Simulation summary

According to r2SCAN meta-GGA, Sr3PbTe4 (P4/mmm) (remark: without LO-TO splitting) has an ω_max(Γ) of 128 cm⁻¹. According to HSE06 hybrid DFT, RbZn4P2As (P4/mmm) (remark: without LO-TO splitting) has an ω_max(Γ) of 311 cm⁻¹. According to MACE-MPA-0 (machine-learned potential), TiAuAl (Immm) (remark: without LO-TO splitting) has an ω_max(Γ) of 303 cm⁻¹. At the SOGGA level, Ca2HgP2 (I4/mmm) (remark: without LO-TO splitting) shows an ω_max(Γ) of 354 cm⁻¹. At the SevenNet-l3i5 (machine-learned potential) level, CoNi3Mn2 (P2/m) (on the lattice of CoNi3Al2) (remark: without LO-TO splitting) shows an ω_max(Γ) of 303 cm⁻¹. At the HSE06 hybrid DFT level, rubidium dichloroiodide (P6_3/mmc) (remark: without LO-TO splitting) shows an ω_max(Γ) of 283 cm⁻¹. According to DFT (PBEsol), SrCdBiF (P4/nmm) (uniaxial [110] strain of -1%) (remark: without LO-TO splitting) has an ω_max(Γ) of 222 cm⁻¹. According to MACE-MPA-0 (machine-learned potential), BaPt3Ag2 (P6/mmm) (remark: without LO-TO splitting) has an ω_max(Γ) of 180 cm⁻¹. At the PET-OMAD-S (machine-learned potential) level, PdCuS2 (Pmna) (remark: without LO-TO splitting) shows an ω_max(Γ) of 391 cm⁻¹. According to Stillinger-Weber (force field), Cd2Hg2ZnSe5 (Cm) (remark: without LO-TO splitting) has an ω_max(Γ) of 303 cm⁻¹. According to PET-OMat-S (machine-learned potential), Mg4SnSe2Te3 (R3m) (-1% biaxial strain in the (0001) plane) (remark: without LO-TO splitting) has an ω_max(Γ) of 283 cm⁻¹. At the r2SCAN+rVV10 level, In2PbGeTe2 (Cm) (+3% (001) biaxial strain, out-of-plane dimension fixed) (remark: doubtful: differences from other cells or methods may come from unequal k-meshes, smearings or other settings; without LO-TO splitting) shows an ω_max(Γ) of 217 cm⁻¹. According to MACE-MPA-0 (machine-learned potential), MgCd2ZnO4 (R3m) (remark: without LO-TO splitting) has an ω_max(Γ) of 557 cm⁻¹. According to rVV10, BaS2O6 (R3) (remark: without LO-TO splitting) has an ω_max(Γ) of 1143 cm⁻¹. At the DFT (PBEsol) level, HfIr2 (Cmmm) (remark: without LO-TO splitting) shows an ω_max(Γ) of 186 cm⁻¹. At the PET-MAD-S 1.6 (machine-learned potential) level, Cu2Ge (Fm-3m) (remark: without LO-TO splitting) shows an ω_max(Γ) of 226 cm⁻¹. At the DFT (PBEsol) level, Sc4Ir2Au (R-3m) (remark: without LO-TO splitting) shows an ω_max(Γ) of 273 cm⁻¹. At the r2SCAN meta-GGA level, Cd3HgSTe3 (P3m1) (uniaxial [11-20] strain of -1%) (remark: without LO-TO splitting) shows an ω_max(Γ) of 265 cm⁻¹. According to PET-OMat-S+D3(BJ) (machine-learned potential), PbGe2Si3N8 (R-3m) (remark: without LO-TO splitting) has an ω_max(Γ) of 828 cm⁻¹. At the HSE06 hybrid DFT level, Mg2Sc2MoWO8 (C2/m) (uniaxial [010] strain of +1.5%) (remark: not the ground state; without LO-TO splitting) shows an ω_max(Γ) of 657 cm⁻¹. At the HISS level, PtCu (Pm-3m) (remark: without LO-TO splitting) shows an ω_max(Γ) of 218 cm⁻¹. According to PET-OMAD-S (machine-learned potential), Ru2Ge (P-62m) (remark: without LO-TO splitting) has an ω_max(Γ) of 325 cm⁻¹. At the DFT-LDA level, niobium arsenide (I4_1md) ([100], [001] shear strain component = +1.8%) (remark: without LO-TO splitting) shows an ω_max(Γ) of 278 cm⁻¹. Experimentally, unstrained NbAs (body-centred tetragonal, non-centrosymmetric (C4v), I41md) has a highest zone-centre phonon of 275 cm⁻¹ (single crystal, 300 K, Raman spectroscopy). According to r2SCAN meta-GGA, AuSbO4 (I-4) (remark: without LO-TO splitting) has an ω_max(Γ) of 746 cm⁻¹.